K7CuTa8O24 (P4mm) (ion: O, by: vacancy, directions: 3) was studied in r2SCAN+U (on a learned potential's structures, which DFT didn't relax again where its forces were small, with any size correction from that potential's own relaxations) (remark: here with no correction for the supercell's size), where its activation barrier for oxygen vacancy migration in three dimensions equals 1.05 eV.
Within HSE06, MgSiP2 (Pna21) is found to have a calculated direct gap Eg^dir of 2.67 eV. Experimentally, MgSiP2 (chalcopyrite, I-42d) has a band gap of 2.34 eV (UV-vis-NIR transmittance).
Within r2SCAN, the (100) surface of Ni4B3 (P21/c) (no spin) is found to have a γ_surf of 2.10 J/m^2.
Within HSE06, MoSn2La12BaO24 (#2) is found to have a calculated electronic band gap of 1.48 eV.
AlAgSiTe4 (#82) was studied in r2SCAN+rVV10, where its incompressibility equals 35 GPa.
Within r2SCAN, a (001) slab of Rh2O3(II)-type Al2O3 is found to have a γ_surf of 1.96 J/m^2. Measurements on Al2O3 (phase not stated) find a mean surface energy of 0.905 J/m² (polycrystal).
A (110) slab of AuTlSe (#63) (slab: large) was studied in the study of adsorption in HSE06+D4 (starting from r2SCAN's structures), where its E_ads(S) from HSE06+D4 equals 0.24 eV.
A (001) slab of MoGeSi (#129) was studied in r2SCAN, where its γ_surf equals 1.38 J/m^2.
Within r2SCAN+rVV10, InLaSrSeS3 (#62) is found to have an enthalpy of formation of -1.84 eV atom⁻¹.
Sr3B2O6 (#167) was studied in an estimate of Ce³⁺'s light (r2SCAN+U ΔSCF and a learned potential's force constants), where its estimated ΔE_Stokes(Ce³⁺) equals 0.34 eV and its est. emission FWHM per band (Ce³⁺ doublet, 300 K) equals 231 meV.
Within HSE06, pseudowollastonite-type YSiO2N (#15) is found to have a calculated direct gap Eg^dir of 5.71 eV.
Ba2Sr6AlV3O16 (P-1) was studied in r2SCAN+U (remark: the magnetic order is undecided), where its magnetic moment equals 0.07 Bohr magnetons per atom.
Within r2SCAN, zircon-type CrCaO4 is found to have a density ρ of 3.17 g/cm3, an energy above the convex hull of competing phases of -173 meV atom⁻¹ and an energy of cohesion of 5.35 eV atom⁻¹. In the lab, it shows a density of 3.142 g/cm³ (chromatite, X-ray density from cell).
Ir3Ba2O8 (#12) was studied in r2SCAN, where its maximum magnetic moment on an individual atom equals 0.29 μB and its volume magnetization μ0M equals 0.00 T.
Within r2SCAN, the (100) surface of TlCd2O2(BO3) (C2/m) is found to have a γ_surf of 1.50 J/m^2.
Within r2SCAN+D4, the (0001) surface of SbSeBr (P-3m1) is found to have a VBM depth below vacuum of 6.09 eV.
Cd2YAsSe2 (#160) was studied in r2SCAN+rVV10, where its V/N equals 27.0 Å^3/atom.
Sc18Sb4N17 (#164) was studied in r2SCAN+rVV10, where its density ρ equals 4.90 g/cm3, its energy above the convex hull of competing phases equals 39 meV atom⁻¹, its energy of cohesion equals 6.31 eV atom⁻¹ and its D(EF) equals 0.11 per eV per atom.
Within r2SCANh, Zn6Cu12GeSi5Te12S12 (#5) is found to have a magnetic moment of 0.00 Bohr magnetons per atom.
Sr7Pd8AuF48 (P-1) was studied in r2SCAN (remark: the magnetic order is undecided), where its magnetic moment equals 0.02 Bohr magnetons per atom.
An interstitial H atom (H_{i}) in AlIn2As3 (#9) was studied in the study of a defect (r2SCAN+rVV10, against HSE06's band edges), where its defect formation energy at mid-gap under the most favorable growth conditions equals 1.76 eV.
Within r2SCAN, Pt2Ru3 (#160) is found to have a G-modulus of 114 GPa and a Young's modulus of 304 GPa.
Within r2SCAN+rVV10, Be2CdMgTe4 (#7) is found to have a G-modulus of 23 GPa and a Young's modulus of 60 GPa.
A (311) slab of OsRuTi2 (#225) was studied in r2SCAN, where its γ_surf equals 3.29 J/m^2.
Within r2SCAN, Pd2Cs3 (#148) is found to have a magnetic moment of 0.00 Bohr magnetons per atom.
V2PrK2RbO8 (#12) was studied in r2SCAN (remark: 4f moments left out), where its magnetic moment equals 0.00 Bohr magnetons per atom.
ZnTl2B2O5 (#15) was studied in r2SCAN, where its density ρ equals 6.26 g/cm3, its energy above the convex hull of competing phases equals 45 meV atom⁻¹ and its energy of cohesion equals 5.08 eV atom⁻¹.
HfMgB4 (#71) was studied in r2SCAN, where its V/N equals 9.8 Å^3/atom.
Sb on Te's site in β-TeO2 (Pbca) was studied in the study of a defect (r2SCAN+rVV10, against HSE06's band edges, with one trapped carrier's self-interaction removed), where its defect formation energy at mid-gap under the most favorable growth conditions equals 0.86 eV.
TlLi2 (#191) was studied in r2SCAN, where its enthalpy of formation equals -0.24 eV atom⁻¹.
A (001) slab of VO5BH2 (#2) was studied in r2SCAN+U+rVV10, where its VBM depth below vacuum equals 6.97 eV.
Within HSE06+D3, Ga2MgCs4As4 (#23) is found to have a calculated direct gap Eg^dir of 1.44 eV, a calculated SOC-corrected band gap of 1.25 eV, a density ρ of 5.04 g/cm3 and an energy above the convex hull of competing phases of 44 meV atom⁻¹.